DFT results

* V₂CN (space group P4/mmm, No. 123): PET-OMat-S (machine-learned potential) volume per atom 8.9 A^3/atom
* cubic perovskite SrTiO₃, under biaxial strain of +1.6% in the (001) plane: PET-OMat-S (machine-learned potential) E(ε) − E(0) 6.430 meV per atom, mean in-plane normal stress in the tension-positive convention 5.085 GPa
* GeSb2S4, sheet, -0.5% biaxial strain in its plane: DFT (PBEsol) (remark: doubtful) VBM depth below vacuum 5.01 eV
* Ta2O5 (space group Cmmm), -2.4% biaxial strain in the (001) plane: PET-MAD-S 1.6 (machine-learned potential) volume per atom 13.2 A^3/atom; vs expt.: unstrained Ta2O5 (Pmmm): volume 12.73 Å³/atom (diffraction)
* Zn₄SSeTe₂ (space group Pm, No. 6), at 0.5 GPa: DFT (PBE) m_e* 0.10 m_e
* Pb₂ScTaO₆ (space group Amm2, No. 38): LDA+U (remark: doubtful) m_e* 1.29 m_e
* defect chalcopyrite CdAl₂S₄ (space group I4̄, No. 82), +2% equibiaxial strain in (110), other strain components zero: HSE06@PBE computed minimum direct energy gap 3.858 eV; vs expt.: unstrained CdAl2S4 (I-4): band gap 3.82 eV (single crystal, 295 K, transmittance and reflectance)
* Hg₃S₂Se (space group P3m1, No. 156): MACE-MPA-0 (machine-learned potential) (remark: without LO-TO splitting) ω_max(Γ) 254 cm^-1
* TaSbSe5 (space group I4mm): DFT (PBEsol) density 3.705 g/cm^3, mean nearest-neighbor separation 2.488 Å, lattice constant a 6.500 Å, c lattice constant 14.80 Å, mean Se-site bond distance (CN = 2) 2.625 Å
* ordered In₁.₅Al₀.₅O₃ (space group R32, No. 155), ordered, space group R3, 38% unlike pairs: DFT (r2SCAN) (remark: doubtful: it includes the strain energy of another functional's geometry) total energy minus that of the R3 configuration in which 50% of pairs are unlike 3.521 meV per atom
* Ba₂RuCoO₆ (space group P3m1, No. 156): PBE+U lattice constant a 5.761 Å, c lattice constant 14.16 Å
* YNiBi (space group F4̄3m, No. 216), fixed YPtBi cell: DFT (r2SCAN) largest on-site spin moment 0.000 μ_B
* CaBaHfZrO6 (space group Pm), +1% uniaxial strain along [100]: DFT (PBEsol) (remark: doubtful) harmonic average of the effective mass of holes over crystal directions 2.109 m_e
* In2PAs (space group P-4m2): PBE+D3 (remark: without LO-TO splitting) ω_max(Γ) 294 cm^-1
* Au₂In₆Sn (space group P3̄m1, No. 164), ordered, space group P3m1, 17% unlike pairs: DFT (PBEsol) computed E_g 0.00 eV
* face-centered cubic Cu, +0.8% uniaxial strain parallel to [111]: revTPSS volume per atom 11.4 A^3/atom; vs expt.: unstrained Cu (Fm-3m): volume 11.81 Å³/atom (diffraction)
* GeSb₂Se₂Te₂, ultrathin sheet, under an in-plane biaxial strain of -1.5%: DFT (PBE) harmonic average of the effective mass of holes over crystal directions 0.378 m_e
* LiGe2N3 (space group Cmc21): DFT (PBEsol) frequency of the lowest Γ-point optical mode (negative values denote imaginary frequencies) 158.5 cm^-1, average ε_∞ 5.193, long-wavelength index of refraction (isotropic average) 2.279
* GaAlN2 (space group P3m1), +0.8% biaxial strain in the (0001) plane: HSE06@PBE computed E_g 3.88 eV
* In₄Sn (space group C2/m, No. 12), under biaxial strain of +0.75% in the (001) plane: DFT (PBE) distance from indium to the furthest atom in its first coordination sphere 3.647 Å, relative change in the (001) interplanar spacing -0.488 %
* Ta₂NbP₃ (space group P6̄, No. 174): revPBE (remark: without LO-TO splitting) ω_max(Γ) 408 cm^-1
* B₆N₅P (space group R3, No. 146), under biaxial strain of -1.2% in the (0001) plane: revPBE m_e* 0.41 m_e
* Co₅Ga₂P (space group Pbam, No. 55): DFT (PBE) E_f -0.29 eV per atom
* YCu₄Al₈ (space group I4/mmm, No. 139), under biaxial strain of +1.5% in the (001) plane: PET-OMAD-S (machine-learned potential) E(ε) − E(0) 3.732 meV per atom, mean in-plane normal stress in the tension-positive convention 2.605 GPa
* ordered ZnS₀.₅Te₀.₅ (space group R3m, No. 160): MACE-MPA-0 (machine-learned potential) volume per atom 24.7 A^3/atom
* YSc4InN6 (space group Cm), +3.6% shear strain between [010] and [001]: DFT (r2SCAN) computed minimum direct energy gap 1.283 eV
* SnSi₂Ge₃ (space group P3m1, No. 156), -1% uniaxial strain parallel to [11̄00]: DFT (PBEsol) lattice constant a 4.032 Å, c lattice constant 9.962 Å, density 4.623 g/cm^3, mean nearest-neighbor separation 2.431 Å, minimum distance from Ge to its nearest neighbors 2.399 Å, distance from germanium to the furthest atom in its first coordination sphere 2.637 Å
* wolframite-type MgWO₄: DFT (PBE) E_f -2.45 eV per atom; vs expt.: formation enthalpy -345.2 kcal/mol (298 K)
* AgCuAl (space group P3m1, No. 156), at 3 GPa: DFT (r2SCAN) frequency of the lowest Γ-point optical mode (negative values denote imaginary frequencies) 82.91 cm^-1
* Pb₃Ti₂SnO₉ (space group P4mm, No. 99): hybrid DFT (HSE06) computed minimum direct energy gap 3.399 eV
* ZnIn2Se4 (space group I-4), +2% biaxial strain in the (001) plane, other dimensions held: PET-OMAD-S (machine-learned potential) frequency of the lowest Γ-point optical mode (negative values denote imaginary frequencies) 65.78 cm^-1
* wurtzite AlP (space group P63mc): DFT (LDA) frequency of the lowest Γ-point optical mode (negative values denote imaginary frequencies) 99.70 cm^-1, average ε_∞ 8.462; vs expt.: AlP (F-43m): electronic permittivity 7.5 (300 K)